r²SCAN+rVV10 gives Fr₆PoO₆ (space group #148) a cell volume per atom of 25.6 Å^3/atom. DFT-r2SCAN predicts that Sc₂CuSi (space group #38) has a cell volume per atom of 18.3 Å^3/atom. DFT-r2SCAN predicts that Nd₂Co₃Al₉ (space group #63) has a cell volume per atom of 16.1 Å^3/atom. r²SCAN+rVV10 gives Cr₂Se₂BrCl (space group #25) a cell volume per atom of 22.5 Å^3/atom. r²SCAN+rVV10 predicts that Ag₂CdSBr₂ (space group #36) has a cell volume per atom of 25.4 Å^3/atom. DFT-r2SCAN gives BaAuZn₂Al (space group #44) a cell volume per atom of 22.5 Å^3/atom. r²SCAN+U+rVV10 predicts that CoOs₂F₁₂ (space group #2) has a cell volume per atom of 12.7 Å^3/atom. DFT-r2SCAN predicts that Zr₂CoPTe (space group #194) has a cell volume per atom of 18.7 Å^3/atom. DFT-r2SCAN predicts that LiV₃O₈ (space group #11) has a cell volume per atom of 11.2 Å^3/atom. As measured, LiV3O8 (P21/m) has a volume of 11.48 Å³/atom (diffraction). r²SCAN+rVV10 gives Ag3TeBr2Cl6 (space group C2/m) a cell volume per atom of 25.5 Å^3/atom. r²SCAN+rVV10 predicts that Ta2Te3S (space group P-6m2) has a cell volume per atom of 25.3 Å^3/atom. DFT-r2SCAN predicts that Na3Sb3O6(AsO4)2 (space group P21/c) has a cell volume per atom of 12.8 Å^3/atom.